* BaSrZr2O6 (space group Amm2), +3.6% biaxial strain in the (001) plane, other dimensions held: LDA calculated Eg 2.84 eV
* Zr2TeS2Se, sheet: MS2 calculated Eg 0.00 eV
* trigonal Ge7SiSn4 (space group P3m1, trigonal), +0.75% shear strain between [0001] and [11-20]: GGA-PBEsol calculated Eg 0.00 eV
* θ-Al2O3 (space group C2/m, monoclinic), +3% shear strain between [010] and [100]: HSE06@PBE calculated Eg 6.65 eV; vs measured: unstrained Al2O3 (θ, C2/m): band gap 7.4 eV
* trigonal Al2B3GaN6 (space group P3m1, trigonal), +4.5% shear strain between [11-20] and [1-100]: GGA-PBEsol calculated Eg 3.22 eV
* wurtzite AlSb, -0.75% biaxial strain in the (0001) plane: GW (G0W0@LDA) calculated Eg 1.49 eV; vs measured: unstrained AlSb (F-43m): band gap 1.6 eV
* perovskite LaO3Sc, +1.2% biaxial strain in the (001) plane: GGA-PBE calculated Eg 3.95 eV; vs measured: unstrained LaO3Sc (Pnma): band gap 6.0 eV (onset of optical conductivity)
* Pb2ZrSnO6 (space group Amm2), -2% biaxial strain in the (001) plane: GGA-PBE calculated Eg 2.32 eV
* trigonal PtSe10Sn4 (space group P-3m1, trigonal), +3% uniaxial strain along [11-20]: r2SCAN+rVV10 calculated Eg 0.00 eV
* Al2InN3 (space group P-3m1), +1% biaxial strain in the (0001) plane: mBJ calculated Eg 3.16 eV
* CrPSe4, 2D slab, +1.2% biaxial strain in its plane: GGA-PBEsol (remark: doubtful: the gap is so narrow that the bands may be crossed or inverted) calculated Eg 0.11 eV
* Cd2SSe (space group P4/mmm): rev-vdW-DF2 calculated Eg 0.00 eV
* rhombohedral Al4C3 (space group R-3m): LDA calculated Eg 1.31 eV; vs measured: band gap 3.0 eV (approximate value)
* cubic Mg2O4V (space group Fd-3m, cubic), spins ferromagnetic: revPBE calculated Eg 0.00 eV
* orthorhombic CdO6Sr2W (space group Imm2, orthorhombic): LDA+U calculated Eg 2.83 eV
* AuIn4 (space group I4/mmm): GGA-PBE calculated Eg 0.00 eV
* ε-CW2, +1.5% biaxial strain in the (0001) plane: LDA calculated Eg 0.00 eV; vs measured: unstrained CW2 (hexagonal): band gap 0 eV (a metal, no gap)
* WMoSe4 (space group P-3m1), at 6 GPa: rev-vdW-DF2 calculated Eg 0.55 eV; vs measured: Mo0.5W0.5Se2 (monolayer, P63/mmc): optical gap 1.57 eV (monolayer, 300 K, photoluminescence)
* KLaNBr (space group R3m), -0.8% biaxial strain in the (11-20) plane: GGA-PBEsol calculated Eg 2.07 eV
* SrAl2Se4 (space group Cccm): PBEsol+D3(BJ) calculated Eg 2.93 eV
* TaW2MoN4 (space group P-3m1), -2.4% biaxial strain in the (0001) plane, other dimensions held: GGA-PBE calculated Eg 0.00 eV
* orthorhombic AlSe3Y (space group Imma, orthorhombic): WC calculated Eg 0.63 eV
* orthorhombic PdPtSi2 (space group Pmc2_1, orthorhombic), +2% uniaxial strain along [001], other dimensions held: r²SCAN calculated Eg 0.00 eV
* gamma-AsLi3O4: GGA-PBE calculated Eg 4.16 eV